First-principles data

According to HSE06, Heusler FeCo2Si has a calculated band gap of 0.00 eV.

At the HSE06 level, tetragonal Fe3 Pd1 Pt1 (I4mm, No. 107) (remark: doubtful: it includes the strain energy of another functional's geometry) shows an E_f of -0.23 eV per atom.

At the PBEsol level, tetragonal Hf1 N2 Sc1 (P4/mmm, No. 123) shows a V/N of 11.2 Å³/atom.

According to LDA, monoclinic Au1 Mn1 S2 (P2/c, No. 13) (remark: doubtful: it includes the strain energy of another functional's geometry) has an E_f of -0.46 eV per atom.

At the PBE0 level, orthorhombic Au1 Cs1 Hg1 Te2 (Cmme, No. 67) shows a calculated band gap of 2.15 eV.

According to HSE06, marcasite-type osmium dinitride has a calculated band gap of 0.00 eV.

According to r2SCAN, tetragonal C1 Ge1 Si1 (I-4m2, No. 119) has an a of 3.383 Å, a unit-cell edge length c of 14.66 Å, a density ρ of 4.462 g/cm³, a nearest-neighbor distance averaged over all atoms of 2.033 Å and an avg. distance from Ge to its 4 NNs of 2.155 Å.

At the rVV10 level, 1T-tantalum disulfide shows an E_f of -1.14 eV per atom. Experiment gives TaS2 (P63/mmc) a formation enthalpy of -354 kJ/mol, or -1.223 eV/atom (powder, Kubaschewski's thermochemical tables).

According to MACE-MPA-0 (machine-learned potential), hexagonal Co1 Mn3 (P-6m2, No. 187) has a V/N of 10.7 Å³/atom.

According to PBEsol+SOC, CoAlSi (P4/nmm) has a calculated band gap of 0.00 eV.

At the r2SCAN level, orthorhombic NiGe (Pnma) shows an E_f of -0.28 eV per atom.

At the HSE06 level, tetragonal Co8 Fe2 Nb1 W1 (P-4m2, No. 115) ((1+1) SL) shows a DOS near EF (about ±0.4 eV) of 0.431 states/eV per atom, a spin polarisation of the electronic states near the Fermi level of -5.42 % and a largest local magnetic moment (spin contribution) of 3.284 μ_B.

At the HSE06 level, monoclinic Hg4 Mg2 S4 Se1 Te1 (Cm, No. 8) shows a V/N of 27.0 Å³/atom.

According to HSE06, monoclinic Ba1 Cu2 Si4 Sr1 (C2/m, No. 12) ((2+2) SL) has a calculated band gap of 0.00 eV.

According to PBEsol, cubic Cr3 Cu1 (Pm-3n, No. 223) has a DOS near EF (about ±0.4 eV) of 1.133 states/eV per atom.

At the PBEsol level, Pt10InPb (Pmmm) shows a DOS near EF (about ±0.4 eV) of 0.851 states/eV per atom.

At the r2SCAN level, XA-type Fe2CoSi shows a DOS near EF (about ±0.4 eV) of 0.521 states/eV per atom, a spin polarisation of the electronic states near the Fermi level of -5.34 % and a largest local magnetic moment (spin contribution) of 2.780 μ_B.

According to PBEsol, Ca2PN3 (Cmc21) has a V/N of 13.6 Å³/atom.

According to r2SCAN, rhombohedral In2 Ru4 Ta1 W1 (R-3m, No. 166) ((2+2) SL) has a V/N of 15.7 Å³/atom.

According to r2SCAN, orthorhombic As1 Sb1 Si1 Zn1 (I212121, No. 24) ((1+1) SL) has an average electron effective mass of 0.09 mₑ.

According to r²SCAN+rVV10, trigonal Hf1 Nb1 S2 Te2 (P3m1, No. 156) has an a of 3.654 Å, a unit-cell edge length c of 12.83 Å, a density ρ of 6.612 g/cm³, a nearest-neighbor distance averaged over all atoms of 2.621 Å and an avg. distance from S to its 3 NNs of 2.509 Å.

At the r2SCAN level, Fe3AlGe2 (P4/mmm) shows an E_f of 0.10 eV per atom.

According to r2SCAN, NbMo2 (P-3m1) has an E_f of -0.09 eV per atom.

According to OFR2, rock-salt indium arsenide has a V/N of 22.5 Å³/atom. In experiments on InAs (F-43m), the volume is 27.79 Å³/atom (diffraction).

According to rev-vdW-DF2, a freestanding sheet of Ag2 Br1 I1 (double layer, interlayer rotation 180°, I at the Br top site) has an interlayer binding energy of the bilayer of 0.134 J/m².

According to r²SCAN+rVV10, TaMnO2F4 (P4/mmm) (1 + 1 superlattice) (remark: doubtful: it includes the strain energy of another functional's geometry) has an E_f of -2.85 eV per atom.

According to PBEsol, trigonal Al3 Cu1 Sc1 Ti1 (P3m1, No. 156) ((1+1) SL) has an E_f of -0.38 eV per atom.

At the PBEsol level, TaRhCoCd (I-4m2) shows an a of 4.130 Å, a unit-cell edge length c of 6.882 Å, a density ρ of 12.88 g/cm³, a nearest-neighbor distance averaged over all atoms of 2.688 Å and an avg. distance from Rh to its 12 NNs of 2.766 Å.

According to PBEsol, a freestanding sheet of Hf1 S1 Se1 (double layer, interlayer rotation 180°, Se at the Hf top site) (remark: doubtful) has an E_vac − E_CBM of 5.23 eV.

According to r2SCAN, cubic antiperovskite Sr3SnO has a density ρ of 4.825 g/cm³, a nearest-neighbor distance averaged over all atoms of 2.790 Å, an a of 5.153 Å and an avg. distance from Sr to its 2 NNs of 2.576 Å. When Sr3SnO (Pm-3m) is measured, the density is 4.78 g/cm³ (perovskite type) and a = 5.137 Å (300 K, synchrotron powder XRD).

According to r2SCAN, AlB2-type yttrium diboride (P6/mmm, No. 191) has a DOS near EF (about ±0.4 eV) of 0.294 states/eV per atom, a shear modulus (VRH average) of 157.0 GPa, an E_VRH of 358.8 GPa, an elastic constant C11 of 367.8 GPa, an elastic constant C12 of 50.80 GPa and an elastic constant C13 of 78.17 GPa.

According to PBEsol, tetragonal Cd1 Nb2 Ti1 (P42/mmc, No. 131) has a V/N of 17.7 Å³/atom.